Within DFT (r2SCAN), Ba6SnGeO2 in P4/mmm (1 + 1 superlattice) is found to have a formation energy per atom of -1.57 eV atom⁻¹.

Within DFT (r2SCAN), PdPbS in Pca2<sub>1</sub>, no. 29 is found to have a formation energy per atom of -0.42 eV atom⁻¹.

Within vdW-DF, Na<sub>2</sub>SrCaSb<sub>2</sub> in P-4m2, no. 115 (2/2 SL) (remark: doubtful: it includes the strain energy of another functional's geometry) is found to have a formation energy per atom of -0.89 eV atom⁻¹.

Within hybrid DFT (HSE06), SrCaVO3 in P2/m (1 + 1 superlattice) (remark: not the ground state) is found to have a formation energy per atom of -2.66 eV atom⁻¹.

Within DFT (r2SCAN), AgNi in Cmmm (remark: doubtful: it includes the strain energy of another functional's geometry) is found to have a formation energy per atom of 0.21 eV atom⁻¹.

Within DFT (LDA), MnFe<sub>3</sub> in P4/mmm, no. 123 (remark: doubtful: it includes the strain energy of another functional's geometry) is found to have a formation energy per atom of 0.07 eV atom⁻¹.

B2 MgY in Pm-3m was studied in DFT-PBEsol, where its formation energy per atom equals -0.10 eV atom⁻¹. Experimentally, MgY (Pm-3m) has a formation enthalpy of -25.3 kJ/mol (by calorimetry).

L10 NiPt was studied in mBEEF, where its formation energy per atom equals -0.18 eV atom⁻¹. In the lab, Pt0.5Ni0.5 (alloy, Fm-3m) shows a formation enthalpy of -9.264 kJ/mol (298 K, solid solution, from solid Pt and Ni).